Calculated properties

With r2SCAN meta-GGA, we obtain for Cu3Ga3SiSe8 (P-4) an electron effective mass in the ab plane of 0.15 m0 and a m_e*[001] of 0.19 m0.
With r2SCAN meta-GGA, we obtain for Cu₃Ir₃S₈ (No. 166) an incompressibility of 114 GPa.
Calculations on S₆Sn₂Tl₃U (No. 12) with r2SCAN+rVV10 yield an E_hull of 5 meV per atom, an atomization energy per atom of 4.04 eV/atom, a theoretical density of 6.68 g/cm³ and a spin-orbit-corrected formation energy per atom of -0.797 eV/atom.
Calculations on Al₉Rh₃Y₂ (No. 63) with r2SCAN meta-GGA yield an Y 4d partial density of states at the Fermi level per eV per Y atom of 0.65, a Rh 4d partial density of states at the Fermi level per eV per Rh atom of 0.29 and an Al 3p partial density of states at the Fermi level per eV per Al atom of 0.22.
With r2SCAN+U, we obtain for Ga₂MnMoO₆ (No. 15) an elastic shear modulus of 59.0 GPa, an elastic modulus of 159 GPa, a Poisson coefficient of 0.34, a theoretical density of 5.47 g/cm³, a bulk modulus under hydrostatic loading of 169 GPa and a universal anisotropy index (5G_V/G_R + K_V/K_R − 6) of 0.29.
With r2SCAN meta-GGA, we obtain for Mo₃RbS₃ (No. 176) a formation energy per atom of -0.96 eV/atom.
Calculations on Bi₃CaPd₄Sr₂ (No. 115) with r2SCAN+rVV10 yield a Sr 4d partial density of states at the Fermi level per eV per Sr atom of 0.38, a Ca 3d partial density of states at the Fermi level per eV per Ca atom of 0.22, a Pd 4d partial density of states at the Fermi level per eV per Pd atom of 0.29, a Bi 6s partial density of states at the Fermi level per eV per Bi atom of 0.044 and a Bi 6p partial density of states at the Fermi level per eV per Bi atom of 0.54.
With r2SCAN meta-GGA, we obtain for FeTiZr (No. 74) a stiffness matrix element C11 of 214 GPa, a stiffness matrix element C12 of 66.5 GPa, a stiffness matrix element C13 of 62.2 GPa, a stiffness matrix element C22 of 184 GPa, a stiffness matrix element C23 of 97.1 GPa and a stiffness matrix element C33 of 140 GPa.
With r2SCAN+rVV10, we obtain for C10H14B2Cl4N2O4Pd (P-1) a Bader partial charge averaged over Cl sites of -0.56 e.
With r2SCAN meta-GGA, we obtain for NbV₂W₃ (No. 12) a Nb 4d partial density of states at the Fermi level per eV per Nb atom of 0.63, a V 3d partial density of states at the Fermi level per eV per V atom of 1.04 and a W 5d partial density of states at the Fermi level per eV per W atom of 0.42.
Calculations on LiMgPdSn-type CoFeMnSi with r2SCAN meta-GGA yield a Mn local moment of 2.45 μ_B, a Fe local moment of 2.63 μ_B, a Co local moment of 1.47 μ_B and a Si local moment of -0.06 μ_B. Experimentally, it has an ordered moment of 2.22 μB (polycrystal, for Mn, 295 K, XMCD sum rules), an ordered moment of 0.72 μB (polycrystal, for Fe, 295 K, XMCD sum rules) and an ordered moment of 0.88 μB (polycrystal, for Co, 295 K, XMCD sum rules).
With r2SCAN meta-GGA, we obtain for SiTe₂Zr₄ (No. 140) an incompressibility of 86 GPa.